At the AM05 level, Mn2SeTe (P-6m2, No. 187) (-3.6% uniaxial strain parallel to [0001]) shows a net moment of 0.0 μB per atom.
At the SevenNet-l3i5 (machine-learned potential) level, Na2PbO2 (C2/c) shows a volume of 21 Å³ per atom.
According to r²SCAN+rVV10, 1T-PtTe2 has a volume of 25 Å³ per atom. In experiments on it, the volume is 24.43 Å³/atom (diffraction).
At the DFT-LDA level, 4H-SiC shows an energy relative to the R3m structure of -0.44 meV/atom.
At the DFT (PBEsol) level, an ultrathin sheet of BiSbTe3 (in-plane εxx = εyy = +0.8%) shows an energy relative to the unstrained cell of 0.916 meV/atom and a mean in-plane stress, positive in tension of 0.578 N/m.
At the DFT (PBE) level, ScGa2AlO6 (R3, No. 146) (ordering with R3 symmetry, 23% of pairs unlike) shows a density of 5.017 g/cm³, a mean distance to the nearest neighbour of 1.938 Å, a lattice constant a of 5.062 Å and a lattice constant c of 27.51 Å.
At the DFT (PBEsol) level, VN (P6_3mc, No. 186) (same cell size and shape as AlN) (remark: without LO-TO splitting) shows a top optical phonon of 650 cm⁻¹.
At the DFT-LDA level, TaNb3S8 (R3m) (remark: doubtful: it includes the strain energy of another functional's geometry) shows an energy of formation of -1.2 eV per atom.